Simulation summary

wurtzite GaP in P63mc
functional: HSE06 hybrid DFT
lattice constant a: 3.853 Å
lattice constant c: 6.347 Å
density: 4.098 g/cm³
mean distance to the nearest neighbour: 2.364 Å
mean distance from P to its 4 nearest neighbours: 2.366 Å
measured: GaP (P63mc): a = 3.842, c = 6.335 Å (nanostructure, synchrotron X-ray diffraction); GaP (zincblende, F-43m): density 4.129 g/cm³

Ba4Hg3Ga in Pmm2
functional: DFT (PBEsol)
formation energy: -0.48 eV/atom

TiVB2 in P2_1/c, 2 + 2 superlattice
functional: vdW-DF2
density of states within about 0.4 eV of the Fermi level: 0.446 states/eV per atom

CoCuNiSi3 in R3m
functional: r2SCAN meta-GGA
density: 5.713 g/cm³
mean distance to the nearest neighbour: 2.297 Å
lattice constant a: 3.772 Å
lattice constant c: 18.79 Å
mean distance from Cu to its 10 nearest neighbours: 2.535 Å

Nb5Cr in Cmmm
functional: r2SCAN meta-GGA
formation energy: 0.11 eV/atom

LiLuPdSi in F-43m
functional: HSE06 hybrid DFT
hole mass (harmonic mean over directions): 0.203 m_e

Ru2CuAl2 in I4mm
functional: DFT (PBEsol)
formation energy: -0.34 eV/atom

Po3Bi2, free-standing 2D crystal
functional: HSE06+D3
computed band gap: 0.83 eV